Simulation summary

PET-OMAD-S (machine-learned potential) predicts that cubic CdF₂ (in the HgF₂ lattice) has a G_VRH of 16.20 GPa, a Hill-averaged Young's modulus of 45.16 GPa, a single-crystal elastic constant C11 of 134.8 GPa, a single-crystal elastic constant C12 of 39.01 GPa, a single-crystal elastic constant C44 of 6.20 GPa and a Poisson's ratio (Hill) of 0.394. Measurements on unstrained CdF2 (Fm-3m) find a C11 of 182.7 GPa. Measurements on unstrained CdF2 (fluorite, Fm-3m) find a shear modulus of 32.62 GPa (295 K, Hill average of single-crystal constants, ultrasonic pulse), a C12 of 66.2 GPa (single crystal, 295 K), a C44 of 22 GPa (single crystal, 295 K) and a Poisson's ratio of 0.358 (295 K, Hill average of single-crystal constants, ultrasonic pulse).

GW (G0W0@PBE) predicts that GaAl2N3 in P3m1 has a calculated minimum direct band gap of 4.432 eV. Experimentally, GaAl2N3 (alloy, P63mc) has a band gap of 4.87 eV (film, optical transmittance and reflectance).

GGA-PBE predicts that B2 CoAl in Pm-3m (remark: doubtful) has an average Fermi velocity of 2.779 10⁵ m/s.

EAM (force field) gives γ-TiAl (at 4 GPa) a volume per atom of 16.3 Å³ per atom.

PET-OMAD-S (machine-learned potential) predicts that PdAuGaSb in P3m1 has a formation energy of -0.29 eV per atom.

GGA-PBEsol predicts that Ba₂N in R3̄m has a unit-cell parameter a of 3.921 Å, a c-axis lattice parameter of 22.48 Å, a crystal density of 4.804 g/cm3, a mean nearest-neighbor separation of 2.704 Å, a minimum first-shell distance around N of 2.704 Å and a longest N–neighbour distance in the first coordination sphere of 2.704 Å. In experiments on Ba2N (R-3m), a = 4.029, c = 22.425 Å (293 K, diffraction).

GGA-PBEsol gives TiWHfC in P6̄m2 a density of states within about 0.2 eV of the Fermi energy of 0.867 states/eV per atom.

r²SCAN gives L11 PtCu in R-3m (+3% biaxial strain in the (0001) plane) a volume per atom of 14.1 Å³ per atom.